First-principles data

cotunnite HfO2 in Pnma, #62, -1% uniaxial strain along [010] | PET-MAD-S 1.6 (machine-learned potential) | volume 9.9 Å³/atom [experimental value: unstrained HfO2 (P21/c): volume 11.53 Å³/atom (diffraction)]
orthorhombic Hf5ZrMnCd5 in Imm2, #44 | DFT-r2SCAN | volume 20.1 Å³/atom
cubic Ni2In in Fd-3m, #227 | DFT-r2SCAN | volume 13.6 Å³/atom [experimental value: Ni2In (P63/mmc): volume 12.97 Å³/atom (diffraction)]
cubic Rb3RhH6 in Fm-3m, #225 | DFT-HSE06 | volume 16.6 Å³/atom
orthorhombic V11Co in Immm, #71, -2.4% uniaxial strain along [001] | MEAM (force field) | volume 13.4 Å³/atom
MgPb3S4 in C2/m, -1% biaxial strain in the (001) plane | DFT-r2SCAN | volume 24.2 Å³/atom
Al4SnSiTe2 in I-4 | DFT-HSE06 | volume 28.2 Å³/atom
hexagonal Ba2PdNiSb2 in P-6m2, #187 | DFT-PBEsol | volume 28.1 Å³/atom
monoclinic ordered Ge0.125Si0.875 in Cm, #8, -0.8% biaxial strain in the (010) plane | MACE-MPA-0 (machine-learned potential) | volume 20.5 Å³/atom
orthorhombic ordered In0.75Al0.25As in Cmmm, #65 | PET-OMat-S (machine-learned potential) | volume 22.6 Å³/atom
trigonal Ru6PtNi2 in P-3m1, #164 | DFT-PBEsol | volume 13.1 Å³/atom
rhombohedral TiSe2 in R-3m, #166, at 4 GPa | rev-vdW-DF2 | volume 21.4 Å³/atom [experimental value: TiSe2 (P-3m1) at ambient pressure: volume 21.60 Å³/atom (diffraction)]
La3Cr2N6 in I4/mmm, no spin | DFT-r2SCAN | volume 13.4 Å³/atom
Ru4Rh3Co in Pm, +1.6% biaxial strain in the (001) plane | DFT-PBEsol | volume 13.4 Å³/atom
Sr3In3Ge2TaO14 in P321 | DFT-HSE06 | volume 14.9 Å³/atom
monoclinic Mn2Co2Al7 in C2/m, #12, -2% biaxial strain in the (001) plane | DFT-PBEsol | volume 12.9 Å³/atom
tetragonal Ti2MnIr2PdMg2 in P-4m2, #115 | DFT-r2SCAN | volume 15.2 Å³/atom
CaZnSb2 in I4/mmm | SG4 | volume 24.3 Å³/atom
rhombohedral Sc4Ag2LiAl in R-3m, #166 | DFT-r2SCAN | volume 20.1 Å³/atom
tetragonal W2AuAl in I4/mmm, #139 | DFT-r2SCAN | volume 15.8 Å³/atom
hexagonal HfCuIn in P-62m, #189, +0.5% biaxial strain in the (0001) plane | DFT-PBEsol | volume 17.7 Å³/atom
PdIn2 in I4/mcm | DFT-HSE06 | volume 20.7 Å³/atom
rhombohedral KDyTe2 in R-3m, #166 | DFT-PBEsol | volume 34.4 Å³/atom
rhombohedral Y4Zn3In in R-3m, #166 | DFT-PBEsol | volume 22.8 Å³/atom
rhombohedral CsNbO3 in R3m, #160 | DFT-PBEsol | volume 14.7 Å³/atom [experimental value: CsNbO3 (P21/c): volume 18.67 Å³/atom (diffraction)]
monoclinic CoAu2Sn4 in C2/m, #12 | DFT-r2SCAN | volume 21.6 Å³/atom
monoclinic NbNO2F6 in C2/m, #12 | SevenNet-l3i5+D3(BJ) (machine-learned potential) (remark: doubtful: it relaxed to a cell whose proportions differ from the given one's by over 8%) | volume 15.3 Å³/atom
tetragonal BaCoO2H in P4/mmm, #123 | AM05 | volume 11.5 Å³/atom
monoclinic BaCa4Te3Se2 in Cm, #8, -1.2% biaxial strain in the (010) plane | DFT-r2SCAN | volume 31.5 Å³/atom
Lu2NBi in P4/nmm, at 8 GPa | r²SCAN+SOC | volume 20.0 Å³/atom
hexagonal ZrTiGe in P-62m, #189, at 5 GPa | DFT-PBEsol | volume 17.5 Å³/atom
hexachlorobenzene (C6Cl6) | PET-MAD-S 1.6+D3(BJ) (machine-learned potential) | volume 18.4 Å³/atom